{"compound": "AlMg2Sc", "space_group": "P4mm, tetragonal", "method": "r²SCAN, at 300 K with vibrations", "vibrationally corrected r²SCAN volume at 300 K [Å3/atom]": 21.34}
{"compound": "HfZr4C4", "space_group": "P-1", "method": "r²SCAN, at 300 K with vibrations", "vibrationally corrected r²SCAN volume at 300 K [Å3/atom]": 14.55}
{"compound": "Mg2ZnN2", "space_group": "I4/mmm", "method": "r²SCAN, at 300 K with vibrations", "vibrationally corrected r²SCAN volume at 300 K [Å3/atom]": 12.05}
{"compound": "corundum-type Lu2S3", "method": "r²SCAN, at 300 K with vibrations", "vibrationally corrected r²SCAN volume at 300 K [Å3/atom]": 23.86}
{"compound": "Li2Cs2GeO4", "space_group": "P-1, triclinic", "lab value": "volume = 16.72 Å³/atom (diffraction)", "method": "r²SCAN, at 300 K with vibrations", "vibrationally corrected r²SCAN volume at 300 K [Å3/atom]": 17.10}
{"compound": "Hf5Si4", "space_group": "P41212, tetragonal", "method": "r²SCAN, at 300 K with vibrations", "vibrationally corrected r²SCAN volume at 300 K [Å3/atom]": 17.80}
{"compound": "wolframite-type NbScO4", "method": "r²SCAN, at 300 K with vibrations", "vibrationally corrected r²SCAN volume at 300 K [Å3/atom]": 11.73}
{"compound": "ZnAl2GeN4", "space_group": "I-42m", "method": "r²SCAN+rVV10, at 300 K with vibrations", "vibrationally corrected r²SCAN volume at 300 K [Å3/atom]": 10.90}
{"compound": "BeHg3S4", "space_group": "I-42m, tetragonal", "method": "r²SCAN, at 300 K with vibrations", "vibrationally corrected r²SCAN volume at 300 K [Å3/atom]": 22.61}
{"compound": "CsCl-type NiMn", "lab value": "volume = 13.23 Å³/atom (diffraction)", "method": "r²SCAN, at 300 K with vibrations", "vibrationally corrected r²SCAN volume at 300 K [Å3/atom]": 12.59}
{"compound": "wurtzite MgTe", "lab value": "volume = 32.42 Å³/atom (diffraction)", "method": "r²SCAN+rVV10, at 300 K with vibrations", "vibrationally corrected r²SCAN volume at 300 K [Å3/atom]": 33.63}
{"compound": "CaFeOSe", "space_group": "Pnma", "method": "r²SCAN, at 300 K with vibrations", "vibrationally corrected r²SCAN volume at 300 K [Å3/atom]": 18.99}
{"compound": "Al2Ni6B", "space_group": "Fm-3m, cubic", "method": "r²SCAN, at 300 K with vibrations", "vibrationally corrected r²SCAN volume at 300 K [Å3/atom]": 10.75}
{"compound": "alpha-SnTe", "lab value": "SnTe (Fm-3m): volume = 31.45 Å³/atom (diffraction)", "method": "r²SCAN+rVV10, at 300 K with vibrations", "vibrationally corrected r²SCAN volume at 300 K [Å3/atom]": 32.20}
{"compound": "ordered InAs0.25P0.75", "space_group": "Amm2, orthorhombic", "method": "r²SCAN, at 300 K with vibrations", "vibrationally corrected r²SCAN volume at 300 K [Å3/atom]": 26.58}
{"compound": "ordered AlSb0.5P0.5", "space_group": "I-42d, tetragonal", "method": "r²SCAN, at 300 K with vibrations", "vibrationally corrected r²SCAN volume at 300 K [Å3/atom]": 24.71}